HISS gives LaRu₂SiAs (No. 107) an atomic volume of 17.8 Å^3/atom. DFT-LDA gives In2GaAlSb4 (P-4m2) an atomic volume of 30.6 Å^3/atom. PBE0 predicts that the scandium indium gallium nitride Sc₂InGaN₄ (No. 6) has an atomic volume of 13.8 Å^3/atom. Experiment gives unstrained SiC (P63mc) a volume of 10.34 Å³/atom (diffraction). PBEsol+D3 gives 2H-SiC (P63mc) (+0.5% uniaxial strain along [11-20]) an atomic volume of 10.4 Å^3/atom. DFT (PBEsol) gives the rhodium copper telluride RhCuTe₄ (No. 10) (external pressure of 2 GPa) an atomic volume of 22.8 Å^3/atom. As measured, FePt3 (Pm-3m) has a volume of 14.42 Å³/atom (diffraction). MEAM (force field) predicts that isoferroplatinum (FePt₃) (remark: not the ground state) has an atomic volume of 14.2 Å^3/atom. LDA+SOC gives KIF₂ (No. 194) ((10-10) plane strained biaxially by +3%) an atomic volume of 24.0 Å^3/atom. DFT (PBEsol) gives the aluminum indium tin oxide AlIn₃SnO₈ (No. 8) an atomic volume of 13.6 Å^3/atom. r2SCAN meta-GGA predicts that Mg2SiGeSb4 (I-4) has an atomic volume of 30.8 Å^3/atom. r2SCAN meta-GGA gives Pb₃SnS₂Se₂ (No. 65) (external pressure of 4 GPa) an atomic volume of 25.8 Å^3/atom. DFT (PBEsol) predicts that intermetallic TaPt (No. 129) has an atomic volume of 16.4 Å^3/atom. HSE12 predicts that Au2As (Fm-3m) has an atomic volume of 20.0 Å^3/atom. HSE06 hybrid DFT gives intermetallic Hg₂Ag₃ (No. 12) an atomic volume of 19.3 Å^3/atom. DFT (PBEsol) gives the yttrium bismuth oxide Y₂BiO₂ (No. 139) an atomic volume of 19.7 Å^3/atom. r2SCAN meta-GGA gives K₂AuBr₂Cl₂ (No. 65) ((001) plane strained biaxially by -1%) an atomic volume of 31.2 Å^3/atom. r2SCAN meta-GGA gives the sodium lanthanum indium chloride NaLaIn₂Cl₆ (No. 146) an atomic volume of 31.8 Å^3/atom. Stillinger-Weber (force field) predicts that Zn₄SeS₂Te (No. 8) has an atomic volume of 22.9 Å^3/atom. r2SCAN meta-GGA gives In5GaS8 (I-4) (-2% uniaxial strain along [110]) (remark: doubtful: the cell's symmetry or starting geometry may have kept it from a lower structure) an atomic volume of 22.8 Å^3/atom. DFT (PBEsol) gives intermetallic ScCo₄Au (No. 216) an atomic volume of 12.8 Å^3/atom. DFT-LDA gives AgInSTe (No. 9) an atomic volume of 26.9 Å^3/atom. MACE-MPA-0 (machine-learned potential) predicts that Hf4CuZn (P4/mmm) has an atomic volume of 19.3 Å^3/atom. HSE06 hybrid DFT gives Al₂SSe₂ (No. 44) an atomic volume of 24.5 Å^3/atom. r2SCAN meta-GGA gives the calcium oxide CaO₂ (No. 71) an atomic volume of 12.8 Å^3/atom. TM gives Zr3AlC2 MAX phase (P63/mmc) an atomic volume of 15.8 Å^3/atom. DFT (PBEsol) gives Rb₂GeF₂Cl₄ (No. 12) an atomic volume of 25.1 Å^3/atom. MACE-MPA-0 (machine-learned potential) predicts that BaCaBiSbO₆ (No. 146) has an atomic volume of 15.5 Å^3/atom. r²SCAN+rVV10 predicts that the calcium magnesium thallium iodide CaMgTl₂I₆ (No. 6) has an atomic volume of 38.9 Å^3/atom. DFT-LDA predicts that Au₂ZnGeTe₄ (No. 82) has an atomic volume of 28.6 Å^3/atom. optB88-vdW predicts that intermetallic Ta₂W₇ (No. 164) has an atomic volume of 16.5 Å^3/atom. Measurements on NbSe2 (P-6m2) find a volume of 21.56 Å³/atom (diffraction). r²SCAN+D3(BJ) predicts that 1T-NbSe₂ has an atomic volume of 21.9 Å^3/atom. HSE06 hybrid DFT gives intermetallic Pt₃Ag₅ (No. 166) an atomic volume of 16.4 Å^3/atom. MACE-MPA-0+D3(BJ) (machine-learned potential) predicts that the barium zirconium nitride BaZrN₂ (No. 122) has an atomic volume of 19.0 Å^3/atom.